First-principles data

## trigonal Te in P3121, -2% biaxial strain in the (0001) plane
DFT (PBE) results
volume: 34.1 Å³/atom
experiment: unstrained Te (P3121): volume 33.94 Å³/atom (diffraction)

## ordered W0.5Mo0.5S2 in P-6m2, +2.25% biaxial strain in the (0001) plane
DFT-LDA results
computed band gap: 0.53 eV
experiment: unstrained W0.5Mo0.5S2 (alloy, P63/mmc): band gap 1.4 eV (photoluminescence at ambient conditions)

## CuCsO2 in Cmcm, +0.75% biaxial strain in the (001) plane
PET-MAD-S 1.6 (machine-learned potential) results
volume: 22.0 Å³/atom
experiment: unstrained CuCsO2 (Cmcm): volume 21.59 Å³/atom (diffraction)

## Au in Fm-3m
DFT (PBE) results
bulk modulus: 140 GPa
experiment: bulk modulus 173 GPa (fcc)